| Crystal | Symmetry | System | Functional | Remark | Calculated band gap [eV] | experiment |
|---|---|---|---|---|---|---|
| MnP-type NiSi | Pnma, orthorhombic | +3% (001) biaxial strain | HSE12s | doubtful: it relaxed to a cell whose proportions differ from the given one's by over 8% | 0.00 | unstrained NiSi (Pnma): band gap = 0 eV (a metal, no gap) |
| Mn5Si | Cmmm | - | vdW-DF-cx | - | 0.00 | - |
| Sn2Pb3S4Se | R3m, rhombohedral | -0.8% (0001) biaxial strain | HSE06 hybrid DFT | - | 0.19 | - |
| In2ZnCu2Se3S2 | Cm, monoclinic | - | HSE06 hybrid DFT | - | 1.10 | - |